Computed values

| Crystal | Space group | System | Theory | Remark | Result | measured |
|---|---|---|---|---|---|---|
| Ca2 Cu1 Mg2 | - | slab model of the (11-20) surface, thickness ≈ 8 Å, indices referred to the ordered cell, Sr substituted for the outermost Ca | DFT (r2SCAN) | - | work function 3.07 eV | - |
| Ge1 Hf1 O4 | Cmmm, #65 | - | MACE-MPA-0 (machine-learned potential) | - | formation energy -2.68 eV/atom | - |
| Cd1 P2 Si1 | I-42d, #122 | Te on the P site (Te_P), site fraction 1/16 | DFT (r2SCAN) | - | lattice constant a 5.752 Å; lattice constant c 10.49 Å; mean distance from the doped site to its 4 nearest neighbours 2.734 Å; change in volume per atom 2.146 % | - |
| K2 Na1 Nb1 Se4(1 0 0) surface | I-42m, #121 | slab thickness = 4.0 Å | DFT (PBEsol) | - | electron affinity 3.72 eV | - |
| Au1 Ba1 Sc1 Se3 | P2_1/m, #11 | - | PBE0 | - | calculated widest gap near the Fermi level 1.572 eV; calculated gap between filled and empty levels 1.572 eV | - |
| Fe3 Ni5 Pd3 Pt1 | Pm, #6 | neutral Fe-on-Pd antisite (Fe_Pd) (next to 4 Fe, 3 Ni, 3 Pd and 2 Pt), 24 atoms per supercell, pure elements as reference | MACE-MPA-0 (machine-learned potential) | - | formation energy 0.14 eV | - |
| Ti12AgZn3 | P4/mmm | Li substituting for Zn (site 1 of 2), 1 in 6 | BEEF-vdW | doubtful: it includes the strain energy of another functional's geometry | substitution energy 1.61 eV | - |
| RbGeVCl6 | P312 | (11-20) surface, 9.8 Å film | DFT (r2SCAN) | doubtful: the cell isn't fully relaxed | electron affinity 5.41 eV | - |
| Ti7WC6N2 | Pm | Hf substituting for Ti (site 1 of 7), 1 in 14 | PET-OMAD-S (machine-learned potential) | - | substitution energy 0.22 eV | - |
| F8 Fe2 Mn1(1 0 1) surface | I-42m, #121 | slab thickness = 8.7 Å | WC | not the ground state | density of states within about 0.2 eV of the Fermi level 0.399 states/eV per atom; spin polarisation near the Fermi level -20.66 %; largest spin moment on one atom 4.657 μB | - |
| Pa | I4/mmm, #139 | Sc at a substitutional site (Sc_Pa), site fraction 1/32 | PET-MAD-S 1.6 (machine-learned potential) | - | substitution energy -0.33 eV | - |
| Ca1 Ga3 Zn1 | I4mm, #107 | - | OFR2 | - | density of states within about 0.2 eV of the Fermi level 0.212 states/eV per atom | - |
| C1 Cr1 N1 W1 | P3m1, #156 | P on the N site (P_N), site fraction 1/9 | DFT (LDA) | - | density of states within about 0.4 eV of the Fermi level 0.506 states/eV per atom | - |
| Mn1 Nb5(1 1 0) surface | P4/mmm, #123 | slab thickness = 9.0 Å | DFT (PBEsol) | - | density of states within about 0.2 eV of the Fermi level 1.117 states/eV per atom | - |
| F6 Ge2 Pb1(0 1 0) surface | C2/m, #12 | slab thickness = 10.4 Å | OFR2 | doubtful: it includes the strain energy of another functional's geometry | surface energy 0.07 J/m2 | - |
| Fe6 Ge6 U1 | P6/mmm, #191 | Si on the Ge site (Si_Ge) (site 3 of 3), 5.56% Si substitution | DFT (PBEsol) | - | lattice constant a 4.999 Å; lattice constant c 8.004 Å; mean distance from the doped site to its 8 nearest neighbours 2.577 Å; change in volume per atom -0.416 % | - |
| Nb4 O5 | P4_2/nmc, #137 | Hf on the Nb site (Hf_Nb), site fraction 1/16 | DFT (PBEsol) | doubtful: this method may have relaxed the cell to another structure than the given one | density of states within about 0.4 eV of the Fermi level 0.344 states/eV per atom | - |
| Sb1 Sc2 Te1 | P4/mmm, #123 | Se on the Te site (Se_Te), site fraction 1/8 | DFT (PBEsol) | - | density of states within about 0.4 eV of the Fermi level 0.463 states/eV per atom | - |
| Br6 Cs2 Fe1 Na1 | I4/mmm, #139 | Rb on the Cs site (Rb_Cs), site fraction 1/6 | DFT (r2SCAN) | not the ground state | net spin moment of the cell 15 μB; largest spin moment on one atom 4.009 μB | - |
| Y6GaSn2 | P-62m | (10-10) surface, 7.1 Å film | r2SCAN+SOC | doubtful: it includes the strain energy of another functional's geometry | surface energy 1.08 J/m2 | - |
| Al4 Ga2 N3 P3 | Cm, #8 | neutral Ga vacancy defect (Vac_Ga) (3-fold site), 24-atom supercell | DFT (r2SCAN) | doubtful: the moment doesn't fit the electron count, so bands are partly filled on this k-mesh | net spin moment of the cell 1.653 μB; largest spin moment on one atom 0.341 μB | - |
| Y8Si5As | I-4 | neutral Si vacancy (site 2 of 2), 28-atom cell | HSE03 | - | density of states within about 0.4 eV of the Fermi level 0.655 states/eV per atom | - |
| wurtz-stannite MgCu2SiS4 | - | - | DFT (r2SCAN) | - | lattice constant a 7.527 Å; lattice constant b 6.400 Å; lattice constant c 6.163 Å | a = 7.563, b = 6.448, c = 6.179 Å (293 K, diffraction, on the paper's own axes) |
| Au1 Bi1 In1 | P3m1, #156 | - | DFT (PBEsol) | - | density of states within about 0.4 eV of the Fermi level 0.392 states/eV per atom | - |
| Al2 Ni1 O4 | I4_1/amd, #141 | - | HSE03 | - | largest spin moment on one atom 1.748 μB | - |
| ordered Cs0.5K0.5CdSb(11-20) surface | P-3m1, #164 | slab thickness = 7.2 Å | hybrid DFT (HSE06) | - | calculated band gap 1.06 eV | - |
| Cu1 La1 Ni1 Y1 | Amm2, #38 | neutral Ni-on-Cu antisite (Ni_Cu), 24-atom supercell | DFT (r2SCAN) | - | density of states within about 0.4 eV of the Fermi level 0.789 states/eV per atom | - |
| Y3Sc2 | R-3m | (11-20) surface, 5.1 Å film | r2SCAN+SOC | - | work function 3.06 eV | - |
| Al2 Sc1(11-20) surface | P6/mmm, #191 | slab thickness = 6.7 Å | hybrid DFT (HSE06) | doubtful: it includes the strain energy of another functional's geometry | surface energy 1.34 J/m2 | - |
| Ca3 Ga2 O6 | I4/mmm, #139 | N on the O site (N_O) (2-fold site), 8.33% N substitution | DFT (r2SCAN) | - | lattice constant a 3.776 Å; lattice constant c 19.05 Å; mean distance from the doped site to its nearest neighbour 1.904 Å; change in volume per atom 1.021 % | - |
| ordered Cu3In0.5Ga0.5 | P-6m2, #187 | neutral In-on-Cu antisite (In_Cu) (site 1 of 2), 24-atom supercell | hybrid DFT (HSE06) | - | density of states within about 0.4 eV of the Fermi level 0.239 states/eV per atom | - |
| Bi2 Hg1 Sn1(11-20) surface | R-3m, #166 | slab thickness = 4.4 Å | DFT (r2SCAN) | - | surface energy 0.24 J/m2 | - |